ordered Ca2Pd2Zn0.5Hg0.5 (space group #12); r2SCAN+SOC; electronic DOS in a window of about ±0.2 eV centered on the Fermi energy 0.411 states/eV per atom
RhPt (space group #123); r²SCAN; electronic DOS in a window of about ±0.2 eV centered on the Fermi energy 1.704 states/eV per atom; polarization-averaged intraband plasma energy 9.127 eV; bare in-plane plasma frequency ω_p,ab 9.031 eV; ħω_p,c 9.318 eV; directionally averaged resistivity–mean free path product 3.314 10⁻¹⁶ Ω m²; basal-plane ρλ 3.369 10⁻¹⁶ Ω m²
FeCrTa2 (space group #225); GGA-PBEsol; electronic DOS in a window of about ±0.2 eV centered on the Fermi energy 0.500 states/eV per atom; mean Fermi velocity ⟨v_F⟩ 3.025 10⁵ m/s
Cu4Zn2Ca (space group #139); HSE; electronic DOS in a window of about ±0.2 eV centered on the Fermi energy 0.249 states/eV per atom
L12 Pd3Cr, +2.25% shear strain between [110] and [001]; LDA (remark: not the ground state); electronic DOS in a window of about ±0.2 eV centered on the Fermi energy 1.405 states/eV per atom; mean Fermi velocity ⟨v_F⟩ 2.447 10⁵ m/s; spin polarization near E_F 60.40 %; maximum site-projected spin moment 2.557 Bohr magnetons
Y3N2 (space group #166), on the lattice of Sc3N2; HISS; electronic DOS in a window of about ±0.2 eV centered on the Fermi energy 0.336 states/eV per atom
Ni2In-type CoMnGe; r²SCAN; electronic DOS in a window of about ±0.2 eV centered on the Fermi energy 0.396 states/eV per atom; spin polarization near E_F -2.36 %; maximum site-projected spin moment 3.656 Bohr magnetons; vs measured: ordered moment = 2.4 μB (hexagonal Ni2In-type, for Mn, NMR)
Zr3N2 (space group #166), +2.4% uniaxial strain along [1-100], other dimensions held; OFR2; electronic DOS in a window of about ±0.2 eV centered on the Fermi energy 0.485 states/eV per atom